crystal; space group; case; method; remark; result; experiment
NbNi2Cu; #123; on the lattice of NbIr2Cu; HSE06 hybrid DFT; -; lowest Γ-point phonon frequency excluding acoustic modes (imaginary reported as negative) 85.10 1/cm; -
Cr4N; #65; at 7.5 GPa; DFT (PBEsol); -; lowest Γ-point phonon frequency excluding acoustic modes (imaginary reported as negative) 67.08 1/cm; -
LiH; R3m; -1.5% biaxial strain in the (0001) plane; DFT (PBEsol); -; "strain-induced change in total energy 1.284 meV atom⁻¹; avg. in-plane stress (+ = tension) -1.760 GPa"; -
ordered AlP0.5As0.5; #160; +2.25% biaxial strain in the (0001) plane; DFT (PBEsol); -; "strain-induced change in total energy 11.26 meV atom⁻¹; avg. in-plane stress (+ = tension) 3.618 GPa"; -
ordered Ga0.875Al0.125N; #156; -; HSE06 hybrid DFT; -; theoretical VBM–CBM gap 3.40 eV; -
Zn2Cu; #129; -; DFT (PBEsol); -; lowest Γ-point phonon frequency excluding acoustic modes (imaginary reported as negative) 77.83 1/cm; -
In2AlGaS4; #1; on the lattice of In2AlGaSe4; r2SCAN meta-GGA; -; "lowest Γ-point phonon frequency excluding acoustic modes (imaginary reported as negative) 10.31 1/cm; directionally averaged long-wavelength refractive index 2.532"; -
IrIn2; #123; -; HSE06 hybrid DFT; doubtful: it includes the strain energy of another functional's geometry; heat of formation -0.24 eV per atom; -
CrFe2Pd2; #139; at 4.5 GPa; r2SCAN meta-GGA; doubtful; "lattice constant a 2.687 angstrom; lattice parameter c 18.43 angstrom; ρ_calc 9.401 g/cm^3; mean nearest-neighbor separation 2.606 angstrom; shortest Cr–X distance (X in the first shell) 2.597 angstrom; longest center-to-vertex distance in the Cr coordination polyhedron 2.687 angstrom"; -
alpha-BeCl2; Ibam; -; DFT-LDA; -; theoretical lowest direct band-gap energy E_dir 6.347 eV; -
NaHClBr; #8; +1.5% biaxial strain in the (100) plane, other dimensions held; r2SCAN+D3(BJ); without LO-TO splitting; highest optical phonon frequency at Γ 1363 1/cm; -
NbCoGa2; P4/mmm; -3% uniaxial strain along [100]; r2SCAN meta-GGA; -; "lattice parameter c 6.765 angstrom; ρ_calc 8.757 g/cm^3; mean nearest-neighbor separation 2.546 angstrom; shortest Nb–X distance (X in the first shell) 2.807 angstrom; longest center-to-vertex distance in the Nb coordination polyhedron 2.909 angstrom; mean strain normal to the load axis 0.984 %"; -
TiNi5; Cmmm; -3% uniaxial strain along [001]; HSE06 hybrid DFT; without LO-TO splitting; highest optical phonon frequency at Γ 284 1/cm; -
half-Heusler ZrRuTe; -; +1.6% uniaxial strain along [111]; N12; -; lowest Γ-point phonon frequency excluding acoustic modes (imaginary reported as negative) 181.7 1/cm; -
4H-ZnS; P63mc; -1.2% uniaxial strain along [11-20]; r2SCAN meta-GGA; without LO-TO splitting; highest optical phonon frequency at Γ 342 1/cm; unstrained ZnS (F-43m): highest zone-centre phonon 277 cm⁻¹ (Raman scattering at room temperature)
RbKZnSn; P21/m; +3.6% biaxial strain in the (001) plane; CHGNet 0.3.0+D3(BJ) (machine-learned potential); doubtful: it relaxed to a cell whose proportions differ from the given one's by over 8%; lowest Γ-point phonon frequency excluding acoustic modes (imaginary reported as negative) -57.13 1/cm; -